formula; symmetry; system; theory; remark; computed band gap E_g [eV]; measured
rhombohedral IIn2P; R3m; at 0.5 GPa; r²SCAN+D3(BJ); -; 0.9; -
tetragonal AlNbO6Sr2; P4/mmm; in the Sr2FeNbO6 lattice; HSE06; -; 1.7; -
monoclinic Ge2N4Si; Cc; under uniaxial strain of -3% in the [010] direction, other dimensions fixed; LDA; -; 3.0; -
α-MoO3; Pnma; -; HSE06@PBE; -; 3.3; band gap 3.0 eV (orthorhombic layered)
monoclinic InN4Sc2Y; P2/m; -; GW (G₀W₀@PBE); -; 1.5; -
gamma-N4Si3; -; +1% equibiaxial strain in (001); HSE06@PBE; -; 4.5; unstrained N4Si3 (γ, spinel, Fd-3m): band gap 5.05 eV
cubic CNiPb; F-43m; -; GGA-PBE; -; 0.0; -
rhombohedral GeLi8O6; R-3; -; GGA-PBE; -; 4.3; -
BaSnS2; P21/c; -; B3LYP; -; 2.9; band gap 2.4 eV (monoclinic)
cubic K3Bi; Fm-3m; -; GGA-PBEsol; -; 0.3; -
IrAl5Cu; P-6m2; +3% biaxial strain in the (0001) plane; GGA-PBE; -; 0.0; -
ZrTa2C3; P21/m; -; GGA-PBEsol; -; 0.0; -
tetragonal O3PbTi; -; -; GW (G₀W₀@PBE); -; 3.3; -
cubic Ga3N4Sb; P-43m; in the Ga3AlN4 lattice; LDA; -; 0.0; -
O2Ti (anatase); -; -; GW (G₀W₀@PBE); -; 3.5; band gap 3.2 eV (anatase, bulk)
trigonal LaO3Y; P3m1; -; GW (G₀W₀@PBE); -; 5.9; -
rhombohedral Mg6O7Zn; R-3m; -; GGA-PBE; -; 3.3; -
trigonal O9RuSr3TiZr; P3m1; -2.4% [0001] uniaxial strain; LDA+U; -; 0.0; -
cubic BAs; F-43m; -; GW (G₀W₀@PBE); -; 1.8; band gap 1.82 eV (zincblende)
monoclinic Ge6S2Se3Te; Cm; -; GGA-PBEsol; doubtful: it relaxed to a cell whose proportions differ from the given one's by over 8%; 0.0; -
CuPt-ordered Ga0.5Al0.5As; -; -2.25% [0001] uniaxial strain; HSE03; -; 1.5; -
trigonal ordered MgSn0.75Si0.25N2; P3m1; -; PBE+rVV10L; -; 0.0; -
PbBiSbTe4; I-4m2; -; vdW-DF-C09; -; 0.0; -
wurtzite Si0.5Ge0.5; P6_3mc; -; WC; -; 0.3; Si0.5Ge0.5 (alloy, amorphous): optical gap 1.45 eV (film, hydrogenated a-Si,Ge:H, about 50 at.% Ge, glow discharge, Tauc plot)
hexagonal BN; P-6m2; +1.6% equibiaxial strain in (0001); LDA; -; 4.1; unstrained BN (P-6m2): optical gap 6.04 eV (deep-UV cryogenic micro-photoluminescence of the exciton)
ordered SnS0.5Se0.5; -; nanosheet; HSE06@PBE; -; 1.5; -
orthorhombic ordered GaP0.25As0.75; Pmm2; -; GW (G₀W₀@PBE); -; 1.2; GaP0.25As0.75 (alloy, F-43m): band gap 1.72 eV (film, photoluminescence)
Ba2ZrTiO6; Pmm2; -2% biaxial strain in the (001) plane; GGA-PBEsol; -; 2.4; unstrained Ba2ZrTiO6 (alloy, Pm-3m): band gap 3.3 eV (diffuse reflectance)
layered Li2MnO3; C2/m; at 12 GPa; r²SCAN; -; 2.9; Li2MnO3 (C2/m) at ambient pressure: band gap 2.17 eV (powder, diffuse reflectance)
tetragonal MgTe3Zn2; P-4m2; shear strain of +4.5% between the [100] and [001] directions; GGA-PBEsol; -; 1.3; -
tetragonal CaH2; P4_2/mnm; at 16 GPa; r²SCAN0; -; 3.5; -
tetragonal Cu2InS4Sc; I-4; -0.75% equibiaxial strain in (100); GGA-PBE; -; 1.2; -